First-principles data

compound & space group & system & lab value & method & result \\
\hline
GeSiO$_{4}$ & No. 5 & (010)-plane biaxial strain: +3% & - & HSE & calculated band gap 5.40 eV \\
rock-salt indium monophosphide & No. 225 & - & InP (F-43m): volume = 25.27 Å³/atom (diffraction) & DFT-LDA & mean atomic volume 20.2 A^3/atom \\
alpha-SnO & P4/nmm & - & smallest direct gap = 2.27 eV & PBE+D3 & calculated direct gap E$_{g}$,dir 1.987 eV \\
galaxite (manganese(II) aluminate) & - & - & - & r²SCAN & magnetization M 0.00 Bohr magnetons per atom \\